First-principles data

PET-OMat-S (machine-learned potential) run on Ti2Pd2Zn2InAl (#115) finished: Voigt–Reuss–Hill shear modulus = 33.79 GPa, polycrystalline Young's modulus (Hill) = 92.59 GPa, stiffness matrix element C11 = 193.8 GPa, stiffness matrix element C12 = 50.71 GPa, stiffness matrix element C13 = 111.4 GPa, stiffness matrix element C33 = 134.6 GPa
r2SCAN run on Sc3CoAl3Ge2 (#189) finished: unit-cell edge length a = 6.630 Å, cell parameter along the c axis = 3.967 Å, ρ = 4.619 g/cm^3, average nearest-neighbor distance = 2.583 Å, mean bond length at the Ge site for 9-fold coordination = 2.759 Å
LDA run on LaGeN2F (#63), uniaxially strained by -1.6% along [100] finished: computed band-gap energy = 1.4 eV
BEEF-vdW run on La3Al (#139) finished: atomic volume = 31 Å3/atom
HSE06 run on Mg4AuTl (#97) finished: computed band-gap energy = 0.0 eV
optPBE-vdW run on VAu3 (I4/mmm) (remark: not the ground state; without LO-TO splitting) finished: highest optical phonon frequency at Γ = 170 cm-1
EAM (force field) run on Ta2CuAl3 (R-3m) (remark: doubtful: it relaxed to a cell whose proportions differ from the given one's by over 8%) finished: atomic volume = 16 Å3/atom
AM05 run on MgY4Se7 (#8) finished: m_e* = 0.52 m_0
SevenNet-l3i5+D3(BJ) (machine-learned potential) run on GaS (Fmm2) finished: atomic volume = 21 Å3/atom; vs experiment: GaS (P63/mmc): volume = 21.57 Å³/atom (diffraction)
vdW-DF2 run on SrAg3Si2 (P6/mmm) finished: density of states within about 0.2 eV of the Fermi energy = 0.515 states/eV per atom
HSE06 run on BeZnGe2As4 (#82), sheared by +6.75% between the [100] and [001] axes finished: computed band-gap energy = 0.8 eV
r2SCAN run on NaLa2TaS5O (#1) finished: m_e* = 0.98 m_0
r2SCAN run on SrMoO4 (#63) finished: formation energy = -2.7 eV/atom; vs experiment: SrMoO4 (I41/a): formation enthalpy = -370 kcal/mol (298 K)
HSE06 run on Fr2BaSrF6 (#225), +2% biaxial strain parallel to (111) finished: computed band-gap energy = 7.4 eV
PET-OMAD-S (machine-learned potential) run on InBP2 (#26) finished: Voigt–Reuss–Hill shear modulus = 54.86 GPa, polycrystalline Young's modulus (Hill) = 139.1 GPa, isotropic Poisson ratio (VRH) = 0.267, Vickers hardness predicted by an empirical model = 8.285 GPa, aggregate compressional wave velocity V_P = 6.214 km s⁻¹, transverse elastic wave velocity in the polycrystal = 3.502 km s⁻¹
r2SCAN run on MgSiO3 (#12) finished: unit-cell edge length a = 12.54 Å, lattice parameter b = 2.891 Å, cell parameter along the c axis = 5.594 Å, ρ = 3.342 g/cm^3, average nearest-neighbor distance = 1.695 Å, lattice parameter β (conventional cell) = 100.4 °; vs experiment: MgSiO3 (enstatite, Pbca): density = 3190 kg/m³
optPBE-vdW run on CaInAlCl4F2 (#5) (remark: doubtful) finished: directionally averaged hole effective mass (harmonic mean) = 1.953 m_0
PET-OMat-S (machine-learned potential) run on Cu2SiS3 (#36), +0.75% biaxial strain parallel to (010) finished: E(ε) − E(0) = 0.877 meV atom⁻¹, mean in-plane stress (negative in compression) = 1.044 GPa
HSE06 run on BaYSe2F (#123), -2% biaxial strain parallel to (001) finished: computed min. direct gap = 2.738 eV
PBEsol run on MgZn4S4Te (#160) finished: m_e* = 0.15 m_0
HSE06 run on LiCaSeCl (#160) (remark: doubtful) finished: directionally averaged hole effective mass (harmonic mean) = 2.423 m_0
PBEsol run on Cd4SSeTe2 (#156) finished: minimum optical phonon frequency ω_min at the Γ point (imaginary modes negative) = 23.21 cm-1
LDA run on layered hexagonal MgMoN2, -1.5% biaxial strain parallel to (10-10) finished: computed min. direct gap = 1.447 eV
r²SCAN+D3(BJ)-ATM+SOC run on In3Te4 (#166) finished: density of states within about 0.2 eV of the Fermi energy = 0.202 states/eV per atom